DFT results

According to r²SCAN+U, CrVO4 (space group Pnc2) has a maximum magnetic moment on an individual atom of 2.37 μB, a volume magnetization μ0M of 0.60 T and an energy gain of the FM state over the most stable alternative spin configuration of 10.9 meV per magnetic atom. Experimentally, CrVO4 (CrVO4 type, Cmcm) has an ordered moment of 2.1 μB (for Cr, neutron diffraction).

At the DFT-r2SCAN level, KFeHgAs (space group P4/nmm) shows a maximum magnetic moment on an individual atom of 3.02 μB, a volume magnetization μ0M of 0.00 T, an abs((N_↑ − N_↓)/(N_↑ + N_↓)) at EF of 0.0 % and an energy gain of the FM state over the most stable alternative spin configuration of -279 meV per magnetic atom.

According to r²SCAN+U+rVV10, RbFeCl4 (space group P21/m) (remark: the magnetic order is undecided) has a maximum magnetic moment on an individual atom of 3.89 μB, a volume magnetization μ0M of 0.00 T and an energy gain of the FM state over the most stable alternative spin configuration of -0.2 meV per magnetic atom.

According to DFT-r2SCAN, Mg2FeGeO6 (space group Cc) has a maximum magnetic moment on an individual atom of 2.79 μB, a volume magnetization μ0M of 0.00 T and an energy gain of the FM state over the most stable alternative spin configuration of -128 meV per magnetic atom.

At the DFT-PBE level, cubic Gd1 Pb3 (space group Pm-3m, no. 221) shows a maximum magnetic moment on an individual atom of 6.95 μB, a volume magnetization μ0M of 0.00 T, an abs((N_↑ − N_↓)/(N_↑ + N_↓)) at EF of 0.0 % and an energy gain of the FM state over the most stable alternative spin configuration of -13 meV per magnetic atom.

At the DFT-r2SCAN level, tetragonal Mn1 Nb1 O4 (space group I41md, no. 109) shows a maximum magnetic moment on an individual atom of 3.29 μB, a volume magnetization μ0M of 0.70 T and an energy gain of the FM state over the most stable alternative spin configuration of 18 meV per magnetic atom.

According to r²SCAN+U, rhombohedral Cd2 Cr1 Ga3 O8 (space group R-3m, no. 166) has a maximum magnetic moment on an individual atom of 2.49 μB, a volume magnetization μ0M of 0.00 T and an energy gain of the FM state over the most stable alternative spin configuration of -2 meV per magnetic atom.

At the DFT-r2SCAN level, Eu5Nb4TcO20 (space group C2/c) (remark: the magnetic order is undecided) shows a maximum magnetic moment on an individual atom of 6.14 μB, a volume magnetization μ0M of 0.95 T and an abs((N_↑ − N_↓)/(N_↑ + N_↓)) at EF of 100 %.

According to r²SCAN+rVV10, orthorhombic Br1 O2 U1 (space group Cmcm, no. 63) has a maximum magnetic moment on an individual atom of 0.87 μB, a volume magnetization μ0M of 0.00 T and an energy gain of the FM state over the most stable alternative spin configuration of -11 meV per magnetic atom.

According to r²SCAN+U, orthorhombic lithium cobalt phosphate (LiCoPO4) (space group Pna21, no. 33) has a maximum magnetic moment on an individual atom of 2.53 μB, a volume magnetization μ0M of 0.00 T and an energy gain of the FM state over the most stable alternative spin configuration of -2 meV per magnetic atom. In experiments on LiCoPO4 (olivine, Pnma), the ordered moment is 3.35 μB (for Co). In experiments on LiCoPO4 (olivine, orthorhombic, Pnma), the saturation moment per atom is 0.5143 μB (along b, pulsed-field magnetization).

According to DFT-r2SCAN, tetragonal Fe1 N2 Y1 (space group I-42d, no. 122) has a maximum magnetic moment on an individual atom of 3.23 μB and a volume magnetization μ0M of 0.00 T.

At the r²SCAN+U level, Na2TiIrO6 (space group P21/c) shows a maximum magnetic moment on an individual atom of 0.90 μB, a volume magnetization μ0M of 0.00 T, an abs((N_↑ − N_↓)/(N_↑ + N_↓)) at EF of 0.0 % and an energy gain of the FM state over the most stable alternative spin configuration of -135.3 meV per magnetic atom.

At the DFT-r2SCAN level, rhombohedral B2 N2 U3 (space group R-3m, no. 166) shows a maximum magnetic moment on an individual atom of 1.27 μB, a volume magnetization μ0M of 0.00 T, an abs((N_↑ − N_↓)/(N_↑ + N_↓)) at EF of 0.0 % and an energy gain of the FM state over the most stable alternative spin configuration of -6 meV per magnetic atom.

According to r²SCAN+U, KNi4F12 (space group R-3) has a maximum magnetic moment on an individual atom of 1.63 μB, a volume magnetization μ0M of 0.28 T and an energy gain of the FM state over the most stable alternative spin configuration of 34 meV per magnetic atom.

According to DFT-r2SCAN, monoclinic Ca1 Fe2 O10 Zn7 (space group Cm, no. 8) has a maximum magnetic moment on an individual atom of 3.26 μB, a volume magnetization μ0M of 0.00 T, an abs((N_↑ − N_↓)/(N_↑ + N_↓)) at EF of 0.0 % and an energy gain of the FM state over the most stable alternative spin configuration of -26 meV per magnetic atom.

At the DFT-PBE level, hexagonal B1 Co4 La1 (space group P6/mmm, no. 191) shows a maximum magnetic moment on an individual atom of 1.66 μB, a volume magnetization μ0M of 0.51 T, an abs((N_↑ − N_↓)/(N_↑ + N_↓)) at EF of 69 % and an energy gain of the FM state over the most stable alternative spin configuration of 26 meV per magnetic atom. As measured, B1 Co4 La1 (P6/mmm) has a saturation moment per atom of 0.533 μB (CeCo4B type).